DFT results

Crystal; Space group; System; Functional; Remark; Result; experiment
Ta4InGeN2; P-6m2; on the lattice of V4InGeN2; r2SCAN; -; DOS within ~0.2 eV of EF 0.362 states/eV per atom; -
SbNbO4; I41/a; -; r²SCAN+D3(BJ)-ATM; -; volume per atom 12.6 Å³ per atom; SbNbO4 (Pna21): volume 13.47 Å³/atom (diffraction)
AgCuGa2O4; P-6m2; at 3 GPa; r²SCAN-L; -; calculated VBM–CBM gap 0.52 eV; -
MgHfN2; R-3m; at 5 GPa; r2SCAN; -; lowest zone-center optical phonon frequency (negative if imaginary) 174.1 1/cm; -
CsBeAs; P6_3/mmc; -; r2SCAN; without LO-TO splitting; highest optical phonon frequency at Γ 513 1/cm; -
InGa2BSb4; Pm; +1% biaxial strain in the (001) plane; WC; doubtful: the average over energy may be far from the value at the Fermi level itself, and can even change the other way; DOS within ~0.2 eV of EF 0.051 states/eV per atom; -
Heusler MnFe2Si; -; -; HLE17; -; magnetic moment per atom 1.71 μ_B/atom; saturation moment per atom 0.55 μB (polycrystal, 3 K, vibrating sample magnetometry)
ordered Cd0.5Zn0.5In2O4; R3m; -0.8% biaxial strain in the (0001) plane; HSE06; -; calculated VBM–CBM gap 2.14 eV; -
ordered Mg0.5Hg0.5Te0.5Se0.5; Cm; -; LDA; -; "harmonic mean of the directional hole effective masses 0.215 m_e; mixing enthalpy with respect to Cm MgHgSe2 and Cm MgHgTe2 -10.83 meV/atom"; -
Sr2ZnSe2F2; P-4m2; -; SevenNet-l3i5 (machine-learned potential); -; "Voigt–Reuss–Hill shear modulus 26.19 GPa; Young's modulus E in the Hill approximation 67.41 GPa; elastic constant C11 103.6 GPa; elastic constant C12 22.93 GPa; elastic constant C13 36.83 GPa; elastic constant C33 75.90 GPa"; -
BaSiP2O8; C2/m; -2% uniaxial strain along [010]; AK13; -; calculated VBM–CBM gap 7.67 eV; -
Pb3ZnSe4; P4/mmm; -; GFN1-xTB (tight binding); -; bulk modulus B 78 GPa; -